Computed values

Formula & Symmetry & Case & Functional & Result & experimental value \\
\hline
D022 TaAl₃ & I4/mmm & at 3 gigapascals & PBEsol & volume 15.3 Å³ per atom & TaAl3 (I4/mmm) at ambient pressure: volume 15.75 Å³/atom (293 K, diffraction) \\
NaYSe₂ & R3̄m & - & PBEsol & theoretical lowest direct bandgap 2.674 eV & - \\
Ag & - & - & PBEsol & highest Γ-point phonon frequency of the simulation cell 177.2 1/cm; isotropic Poisson ratio (VRH) 0.365; vL (polycrystal) 3.965 km/s; polycrystalline transverse sound velocity 1.830 km/s; Debye characteristic temperature from elastic data 240.3 K & Poisson's ratio 0.37 (fcc, 298 K), longitudinal speed of sound 3640 m/s (fcc, 293 K), transverse speed of sound 1.61 km/s (isotropic), Debye temperature 215 K (fcc) \\
AuInBi & P4/nmm & - & SevenNet-0 (machine-learned potential) & elastic stiffness constant C44 4.50 GPa; isotropic Poisson ratio (VRH) 0.431; vL (polycrystal) 2.356 km/s; polycrystalline transverse sound velocity 0.822 km/s; Debye characteristic temperature from elastic data 92.08 K & - \\
Ga₂AlPN₂ & I4̄m2 & - & PET-OMat-S (machine-learned potential) & elastic stiffness constant C44 83.70 GPa; isotropic Poisson ratio (VRH) 0.268; empirically predicted hardness HV 10.58 GPa; vL (polycrystal) 7.029 km/s; polycrystalline transverse sound velocity 3.956 km/s; Debye characteristic temperature from elastic data 544.5 K & - \\
SrAlSiH & P3m1 & -2.25% (0001) biaxial strain & PBEsol+D3(BJ) & strain energy per atom 10.89 meV atom⁻¹; average in-plane normal stress (+ tensile, − compressive) -4.489 GPa & - \\
GeSiC2 & R3m & +2.4% biaxial strain in the (0001) plane & PBE & volume 12.4 Å³ per atom & - \\
In2GaN3 & P-3m1 & +3% biaxial strain in the (0001) plane & MACE-MPA-0 (machine-learned potential) & volume 12.4 Å³ per atom & - \\
ZnOsO4 & P2/c & - & PBEsol & formation energy per atom -1.12 eV atom⁻¹ & - \\
LiF & Fm-3m & - & PET-OMAD-S (machine-learned potential) & K0 86 GPa & bulk modulus 65 GPa (isothermal, static compression) \\
zincblende AlP & F4̄3m & +1% (001) biaxial strain & PBE+D3 & reciprocal of the direction-averaged inverse hole effective mass 0.349 m_0; strain energy per atom 1.586 meV atom⁻¹; average in-plane normal stress (+ tensile, − compressive) 1.228 GPa & - \\
ZnSe & - & ε = +2% along [001], all other strain components zero & GW (G0W0 from PBE) & theoretical VBM–CBM gap 2.24 eV & unstrained ZnSe (sphalerite, F-43m): band gap 2.58 eV (at Γ) \\